Simulation summary

## SrGa2O4 (No. 227)
r²SCAN results
volume: 13 Å³ per atom
lab value: SrGa2O4 (P21/c): volume = 14.42 Å³/atom (diffraction)

## beta-Mg2Si, biaxial ε∥ = -1%, (111) plane
TM results
energy relative to the unstrained cell: 1.905 meV/atom
mean in-plane stress, positive in tension: -1.482 GPa